Computed values

r2SCAN predicts that Ho3Ac(OH)12 [Cm] has a formation energy of -2.09 eV per atom.

r2SCAN gives Ba2SrWO6 [C2/m] a formation energy of -3.00 eV per atom.

r2SCAN predicts that Sc2BC2 [I4/mmm] has a formation energy of -0.70 eV per atom.

r2SCAN+rVV10 predicts that alpha-magnesium antimonide (NSP calculation) has a formation energy of -0.49 eV per atom. In experiments on Mg3Sb2 (P-3m1), the formation enthalpy is -71.7 kcal/mol (298 K).

HSEsol gives Ca6Zn15Sb14 [P3] (NSP calculation) a formation energy of -0.46 eV per atom.

rev-vdW-DF2 predicts that Zn7Sb16TeF64 [C2/m] has a formation energy of -2.32 eV per atom.

r2SCAN gives Ra4TiO6 [Amm2] a formation energy of -2.89 eV per atom.

r2SCAN predicts that CdScO2 [R-3m] has a formation energy of -2.51 eV per atom.

r2SCAN gives Sr3Ca3RhPd2 [P-6] a formation energy of -0.40 eV per atom.

r2SCAN+rVV10 gives Ba2SnTe4 [Ama2] a formation energy of -1.30 eV per atom.

r2SCAN predicts that NaOCN [R3m] has a formation energy of -1.04 eV per atom. In the lab, it shows a formation enthalpy of -405 kJ/mol, or -1.05 eV/atom (298.15 K, critically evaluated thermochemical data).

r2SCAN predicts that Ta3NbO4(AsO4)4 [P2_1] has a formation energy of -2.20 eV per atom.

HSEsol gives CsZr2N3 [I4/mmm] a formation energy of -1.36 eV per atom.

r2SCAN+rVV10 predicts that Al3SbTe3 [Pmn2_1] has a formation energy of -0.41 eV per atom.

r2SCAN+rVV10 predicts that CaPb2CdTe2O12 [P-3] has a formation energy of -1.44 eV per atom.

r2SCAN+U+rVV10 gives Ti2VO6 [P4_2/mnm] a formation energy of -3.01 eV per atom.

r2SCAN+rVV10 predicts that Pb2MgZn7Sn2O8 [P1] has a formation energy of -1.34 eV per atom.

r2SCAN predicts that MgZnS2 [P3m1] has a formation energy of -1.23 eV per atom.

r2SCAN gives Zr6Tc3Ni13Si7 [R3m] a formation energy of -0.71 eV per atom.

r2SCAN gives calcium arsenate [C2/c] a formation energy of -2.48 eV per atom. As measured, Ca3(AsO4)2 (R3c) has a formation enthalpy of -3298.7 kJ/mol, or -2.6299 eV/atom (single crystal, 298 K).

r2SCAN+rVV10 gives CaBiN [Pbcm] a formation energy of -0.70 eV per atom.

r2SCAN predicts that Co11Ir2 [R-3m] has a formation energy of 0.06 eV per atom.

r2SCAN+rVV10 predicts that BaHgSe [P6_3/mmc] has a formation energy of -1.50 eV per atom.

r2SCAN predicts that KPa3P4 [R-3m] has a formation energy of -1.24 eV per atom.

r2SCAN gives Sc5Ir2Ga5 [Immm] a formation energy of -0.81 eV per atom.

r2SCAN+rVV10 gives CaRuO4 [Pbcn] a formation energy of -1.85 eV per atom.

r2SCAN+rVV10 predicts that Bi2Mg4Al8Te13 [I-4] has a formation energy of -0.60 eV per atom.

HSE06 gives NaCuHgHfO4 [P2/m] a formation energy of -1.85 eV per atom.

r2SCAN predicts that KPt2Ge5 [I4/mcm] has a formation energy of -0.06 eV per atom.

r2SCAN+U gives Sr16Co7PtMo8O48 [P-1] a formation energy of -2.46 eV per atom.

r2SCAN predicts that LaPd4B [P6/mmm] has a formation energy of -0.67 eV per atom.

r2SCAN predicts that Ni [Fm-3m] has a formation energy of 0.00 eV per atom.